First-principles data

1. cinnabar-type HgSe: PBE+D3(BJ) incompressibility 29 GPa; vs measured: HgSe (zincblende, F-43m): bulk modulus 51.7 GPa
2. MgTi2P2O10 in P21/c, +2.25% [010]/[100] shear strain: DFT-PBEsol calculated E_g^dir 3.355 eV; vs measured: unstrained MgTi2P2O10 (P21/c): band gap 3.37 eV (powder, diffuse reflectance)
3. SrTaP2Cl in Ima2: DFT-PBEsol cell length a 9.753 Å, b-axis lattice constant 6.940 Å, unit-cell edge length c 6.724 Å, mass per unit volume 5.341 g/cm³, mean nearest-neighbour (NN) spacing 2.500 Å, shortest Sr–X distance (X in the first shell) 2.929 Å
4. EuRu2CP in Cmcm: PBE+U formation energy per atom -0.4 eV atom⁻¹
5. Mn2AlSb in P21, -1.6% biaxial strain in the (100) plane: DFT-PBE magnetic moment per atom 1.0 μ_B/atom
6. W3MoS8 in Imm2, +2% [100] uniaxial strain: revTPSS calculated energy gap 0.8 eV; vs measured: Mo0.25W0.75S2 (alloy, P63/mmc): band gap 2.27 eV (1 layer, 300 K, scanning tunnelling spectroscopy)
7. InGaAs2 in Aem2, -1.5% strain along [001], no Poisson relaxation: DFT-r2SCAN mean nearest-neighbour (NN) spacing 2.488 Å, shortest Ga–X distance (X in the first shell) 2.443 Å, longest center-to-vertex distance in the Ga coordination polyhedron 2.483 Å
8. SbAlSe2Te, isolated sheet: DFT-PBEsol mean nearest-neighbour (NN) spacing 2.728 Å, separation of the outermost nuclei along the surface normal 6.485 Å, cell length a 3.940 Å, mean Al-site bond distance (CN = 6) 2.725 Å
9. Ti2SiGe in C2/m, (010) plane strained biaxially by -3.6%: MACE-MPA-0 (machine-learned potential) volume 15 Å3/atom
10. 2H-WSe2, -1.5% [0001] uniaxial strain: PET-OMat-S+D3(BJ) (machine-learned potential) volume 20 Å3/atom; vs measured: unstrained WSe2 (P63/mmc): volume 20.26 Å³/atom (diffraction)
11. In2GaP3 in Imm2, +2.25% shear strain between [010] and [001]: DFT-PBEsol strain energy per atom 1.836 meV/atom, shear stress τ 1.114 GPa
12. Co5Ni in P2/m, (001) plane strained biaxially by -0.75%: WC magnetic moment per atom 1.5 μ_B/atom
13. FeReO5 in P4/n: DFT-r2SCAN magnetic moment per atom 0.0 μ_B/atom
14. Nb2MoReSeS7, sheet, +3% biaxial strain in its plane: DFT-PBEsol (remark: doubtful) electron work function 5.5 eV
15. Sr2Fe2O5 in P4/mmm: rVV10 magnetic moment per atom 0.8 μ_B/atom
16. GeSi2O6 in C222, +1.5% [010] uniaxial strain: DFT-PBEsol (remark: doubtful) direction-averaged hole mass m_h (harmonic mean) 3.362 m0